First-principles data

- Ge2Ga2Se5 in P-3m1: MACE-MPA-0 (machine-learned potential) (remark: doubtful: it includes the strain energy of another functional's geometry) formation energy from the elements -0.3 eV atom⁻¹
- rocksalt TiN in Fm3̄m, cubic, (001) in-plane biaxial strain of +1.5%: AM05 (remark: without LO-TO splitting) top zone-centre optical mode 551 1/cm
- cubic Sr₄TiCr₆O₁₆ in I4̄3m, cubic: PBE+U mean atomic volume 19 Å³/atom
- orthorhombic MgSn₂Cd₂S₅ in Imm2, orthorhombic, (010) in-plane biaxial strain of +0.8%: PET-OMat-S (machine-learned potential) mean atomic volume 22 Å³/atom
- hexagonal BaAlGaO₃Br₂ in P6̄2c, hexagonal: PBEsol formation energy from the elements -2.2 eV atom⁻¹
- orthorhombic Sr₂BiNbO₆ in Pmm2, orthorhombic: HSE06 calculated minimum direct band gap 2.975 eV
- trigonal AgCuCl₂ in P3m1, trigonal, (0001) in-plane biaxial strain of -1.2%: PBE strain energy per atom 0.842 meV per atom, avg. in-plane stress (+ = tension) -0.412 GPa
- orthorhombic Sn₂F₃I in Cmcm, orthorhombic: PBEsol maximum first-shell I–neighbour separation r_max 3.803 Å
- Li2Ba2Mg2O5 in P-3m1: PBE effective mass of electrons 0.68 mₑ
- rhombohedral CaZrPd₄As₂ in R3̄m, rhombohedral, pressure: 2 GPa: SevenNet-0 (machine-learned potential) mean atomic volume 18 Å³/atom
- ordered Hf₀.₅Zr₀.₅SSe, sheet: PBE cell length a 3.730 Å, lattice parameter b 6.456 Å, mean nearest-neighbor separation 2.611 Å, out-of-plane distance between the outermost atoms 3.247 Å, shortest Hf–neighbor distance in the first coordination shell 2.568 Å, maximum first-shell Hf–neighbour separation r_max 2.692 Å
- rhombohedral ZnAl₂P₂I₂ in R3m, rhombohedral, pressure: 2 GPa: rVV10 DOS within ~0.4 eV of EF 0.347 states/eV per atom
- hexagonal TiSeTe in P6₃mc, hexagonal: PW91 (remark: doubtful) DOS within ~0.2 eV of EF 0.443 states/eV per atom
- monoclinic Ag₇CuNi₄Sn₄ in Pm, monoclinic, (010) in-plane biaxial strain of -1%: MACE-MPA-0 (machine-learned potential) mean atomic volume 17 Å³/atom
- trigonal Se in P3₂21, trigonal, [112̄0] axis strained uniaxially by -2.25%: revPBE+D3 (remark: without LO-TO splitting) top zone-centre optical mode 212 1/cm; vs experimental value: unstrained Se (trigonal, P3121): highest zone-centre phonon 233 cm⁻¹ (vibrational spectroscopy)
- HfTiSi2 in Cmmm: MACE-MPA-0 (machine-learned potential) mean atomic volume 16 Å³/atom
- orthorhombic PtNiGeSi in Pmn2₁, orthorhombic, shear strain of +1.5% between the [100] and [010] directions: PET-OMat-S (machine-learned potential) strain energy per atom 0.662 meV per atom, shear stress τ 0.986 GPa
- monoclinic TiRe₇ in P2/m, monoclinic: PBEsol DOS within ~0.2 eV of EF 0.872 states/eV per atom
- β-Si₃N₄ in P6₃/m, hexagonal, P63/m starting geometry: PBEsol formation energy from the elements -1.3 eV atom⁻¹; vs experimental value: formation enthalpy -828 kJ/mol, or -1.226 eV/atom (powder, 298.15 K, fluorine combustion calorimetry)
- Ruddlesden–Popper Ba₃Zr₂O₇: PBEsol formation energy from the elements -3.3 eV atom⁻¹
- cubic V₆AlAs in Pm3̄, cubic: PBEsol (remark: doubtful: it includes the strain energy of another functional's geometry) formation energy from the elements -0.3 eV atom⁻¹
- orthorhombic Ru₂CoNiAl₄ in Cmmm, orthorhombic: r2SCAN mean atomic volume 12 Å³/atom
- rhombohedral NbSiC₂ in R3m, rhombohedral: PET-OMAD-S (machine-learned potential) wavenumber of the lowest-lying optical phonon at the Brillouin zone centre (negative if imaginary) 139.8 1/cm
- potarite (PdHg): PBE DOS within ~0.2 eV of EF 0.291 states/eV per atom, average band velocity magnitude at EF 9.429 10⁵ m/s, modulus of rigidity (Hill average) 30.05 GPa, VRH-averaged elastic modulus E 82.94 GPa, second-order elastic constant C11 148.7 GPa, second-order elastic constant C12 88.16 GPa
- wurtzite InP in P6₃mc, hexagonal, [11̄00] axis strained uniaxially by -0.8%: GFN1-xTB (tight binding) strain energy per atom 0.392 meV per atom, uniaxial tensile stress (negative in compression) -0.582 GPa
- wurtzite BeTe: HSE06@PBE calculated minimum direct band gap 3.487 eV; vs experimental value: BeTe (F-43m): smallest direct gap 4.2 eV
- rhombohedral Mn₃PO₇ in R3m, rhombohedral: PBE+U largest local magnetic moment (spin contribution) 4.030 μB
- rhombohedral Sc₂LuAlO₆ in R3, rhombohedral: PBE wavenumber of the lowest-lying optical phonon at the Brillouin zone centre (negative if imaginary) 151.2 1/cm
- cubic NiS in Fm3̄m, cubic, (001) in-plane biaxial strain of +1%: WC (remark: doubtful: it includes the strain energy of another functional's geometry) strain energy per atom 1.581 meV per atom
- hexagonal ordered Na₀.₅Li₀.₅S in P6₃/mmc, hexagonal: HSE06 calculated bandgap energy 2.0 eV
- Mo4Se3S5 in Cm: HSE06@PBE calculated bandgap energy 1.3 eV
- 6H-ZnS in P6₃mc, hexagonal: PBE0@PBE calculated minimum direct band gap 3.943 eV; vs experimental value: band gap 3.84 eV (6H)